First-principles data

According to DFT-LDA, Cu₄Ni₂Sn₃Sb₃ (space group #155) ((112̄0) in-plane biaxial strain of +3%, no out-of-plane cell relaxation) has a density of states within about 0.4 eV of the Fermi level of 0.422 states/eV per atom, an energy relative to the unstrained cell of 22.45 meV/atom and a mean in-plane stress, positive in tension of 6.158 GPa.
At the DFT (PBEsol) level, HfCo₂In (space group #225) shows a formation energy of -0.31 eV/atom.
According to HSE06+D3(BJ), Zr₂SSeTe₂ (space group #156) (pressure: 0.5 GPa) has a lowest optical phonon at the zone centre (negative if imaginary) of 34.76 cm⁻¹.
At the r2SCAN meta-GGA level, AgAlS₂ (space group #156) shows a density of 4.515 g/cm³, a mean distance to the nearest neighbour of 2.409 Å, a lattice constant a of 3.513 Å, a lattice constant c of 6.849 Å and a shortest distance from Ag to another atom of 2.420 Å. In the lab, it shows a = 3.5, c = 6.84 Å (diffraction). In the lab, AgAlS2 (chalcopyrite, I-42d) shows a density of 3.94 g/cm³.